How well do first-principles methods describe HfRuGe (P-62m)?

Lattice constant c. Measurements give 3.726 Å. Calculations give 3.733 Å with r2SCAN meta-GGA.

Lattice constant a. In the lab it is 6.715 Å. Calculations give 6.712 Å with r2SCAN meta-GGA.